r2SCAN meta-GGA run on La2YMnO6 in P21/c finished: ΔHf = -3.36 eV atom⁻¹
DFT (PBE) run on K4CaTe3 in I4/mcm finished: ΔHf = -1.06 eV atom⁻¹
r2SCAN meta-GGA run on CsCl-type MgRh finished: ΔHf = -0.47 eV atom⁻¹
r²SCAN+U run on AgNiCl4 in P2/m finished: ΔHf = -0.74 eV atom⁻¹
r2SCAN meta-GGA run on NaY(CO3)2 (sodium yttrium double carbonate) in I222 finished: ΔHf = -2.24 eV atom⁻¹
HSEsol run on MgBe4TeSe4 in P21 finished: ΔHf = -0.93 eV atom⁻¹
r2SCAN meta-GGA run on Th2ZrPt3Sn3 in P3m1 finished: ΔHf = -1.14 eV atom⁻¹
HSE06 hybrid DFT run on LiClO4 (lithium perchlorate) in P-43m finished: ΔHf = -0.45 eV atom⁻¹; vs measured: LiClO4 (Pnma): formation enthalpy -381 kJ/mol (298.15 K, evaluated thermochemical table)